r2SCAN run on YZn2 (space group #74) finished: K0 = 73 GPa
r2SCAN+U run on Mo5O12 (space group R-3c) finished: total magnetic moment per atom = 0.00 μB/atom
r2SCAN+U+rVV10 run on V2WO7 (space group #14) finished: mass per unit volume = 6.25 g/cm^3, energy above the convex hull of competing phases = 40 meV atom⁻¹ [experimental value: V2WO7 (monoclinic, C2): density = 5.41 g/cm³ (directly measured, not X-ray)]
r2SCAN run on K2RuNb3O11 (space group #1) finished: E_f = -2.41 eV per atom
r2SCAN+U run on BaYNiO4 (space group #123) finished: total magnetic moment per atom = 0.00 μB/atom
r2SCAN+U run on Fe4O5 (space group C2) finished: calculated band gap Eg = 1.31 eV
r2SCAN+rVV10 run on BaSrGa2Se5 (space group #61) finished: mean atomic volume = 27.4 Å³ per atom
r2SCAN run on (0001) Nb2Mn3Be surface (space group #194) finished: E_surf = 2.84 J/m^2
PBEsol run on YPt (space group #63), compare: structure finished: volume calculated with the PBEsol functional = 21.49 Å³ per atom, PBEsol formation enthalpy ΔHf at 0 K = -1.217 eV per atom [experimental value: YPt (Pnma): formation enthalpy = -208 kJ/mol (powder, direct synthesis calorimetry at 1473 K)]
r2SCAN+rVV10 run on Ni(SH)Br (space group #31) finished: mass per unit volume = 4.52 g/cm^3, energy above the convex hull of competing phases = -8 meV atom⁻¹, E_coh = 3.41 eV per atom
r2SCAN run on Mo2CrB2 (space group #127) finished: maximum on-site magnetic moment = 1.27 μ_B, μ_0M_s = 0.00 T, Fermi-level spin polarization magnitude = 0.00 %, FM stabilisation energy against the most favourable competing order = -25 meV per magnetic atom
r2SCAN run on La3Ag3Al2 (space group #25) finished: E_f = -0.36 eV per atom